Q: What does MACE-MPA-0 (machine-learned potential) give for FeCoNi<sub>2</sub> (space group Pmma)?
A: The arithmetic mean of the Voigt and Reuss shear moduli is 92.85 GPa, the modulus of elasticity (Hill average) is 239.7 GPa, the Poisson's ratio (Voigt–Reuss–Hill average) is 0.291, the aggregate compressional wave velocity V<sub>P</sub> is 6.051 km/s, the polycrystalline transverse sound velocity is 3.287 km/s and the Debye temperature from elastic constants is 487.8 K.

Q: What does Tersoff (force field) give for zincite (ZnO) (uniaxially strained by -1.6% along [1-100]) (remark: without LO-TO splitting)?
A: The ω<sub>max</sub>(Γ) is 708 cm⁻¹.
Experimentally, ZnO (P63mc) has a highest zone-centre phonon of 552 cm⁻¹ (the silent B1 mode, at 10 K, by inelastic neutron scattering, on a single crystal).

Q: What does DFT (PBE) give for HfSnSe<sub>4</sub> (space group Cmmm)?
A: The formation energy is -0.7 eV/atom.

Task: estimate the MACE-MPA-0 (machine-learned potential) result for SnGeSi2O8 (space group Immm).
Answer: lowest Γ-point phonon frequency excluding acoustic modes (imaginary reported as negative) 138.4 cm⁻¹